At the r2SCAN meta-GGA level, β-bismuth niobate shows a volume of 13.8 Å³/atom. In experiments on it, the volume is 13.55 Å³/atom (diffraction).

According to HSE06 hybrid DFT, Y27GeN26 (Fm-3m) has a volume of 14.9 Å³/atom.

According to r2SCAN+rVV10, Y5SbTe4 (I4/mmm) has a volume of 29.2 Å³/atom.

At the r2SCAN meta-GGA level, Er2Au (Pnma) shows a volume of 25.1 Å³/atom.